Computed values

With r2SCAN meta-GGA, we obtain for TaNiPt in Ama2 an average volume per atom of 14.6 Å^3/atom.

With DFT (PBE), we obtain for CaHgSn in P63mc an average volume per atom of 27.1 Å^3/atom.

With r2SCAN meta-GGA, we obtain for KSmB4O8 in P2_12_12 an average volume per atom of 12.3 Å^3/atom.

Calculations on Ca2AlTaO6 in P21/c with DFT (PBE) yield an average volume per atom of 11.3 Å^3/atom.

Calculations on Rb2AgBi in Cmcm with r2SCAN+rVV10 yield an average volume per atom of 38.6 Å^3/atom.

With DFT (PBE), we obtain for Cu3TaSe2S2 in P-4m2 an average volume per atom of 22.4 Å^3/atom.

Calculations on AlHS2 in Cmc21 with r2SCAN+rVV10 yield an average volume per atom of 17.3 Å^3/atom.

Calculations on Sr2FeF6 in Cmce with DFT (PBE) yield an average volume per atom of 15.9 Å^3/atom.

Calculations on ScAl2Si in P4/nmm with DFT (PBE) yield an average volume per atom of 16.8 Å^3/atom.

Calculations on TiMoC2 in R-3m with r2SCAN meta-GGA yield an average volume per atom of 10.2 Å^3/atom.

Calculations on PmMg12Bi9 in Immm with r2SCAN meta-GGA yield an average volume per atom of 31.9 Å^3/atom.

With r2SCAN meta-GGA, we obtain for La2PtSi3 in C222_1 an average volume per atom of 21.8 Å^3/atom.

With r2SCAN meta-GGA, we obtain for NaHf2BS2 in P-3m1 an average volume per atom of 17.4 Å^3/atom.

Calculations on Ba10N5IBr4 in R-3m with r2SCAN+rVV10 yield an average volume per atom of 29.3 Å^3/atom.

Calculations on bcc K with r2SCAN+rVV10 yield an average volume per atom of 74.6 Å^3/atom. As measured, K (Im-3m) has a volume of 72.23 Å³/atom (78 K, diffraction).

Calculations on Al3VO6 in R3 with r2SCAN+U yield an average volume per atom of 8.9 Å^3/atom.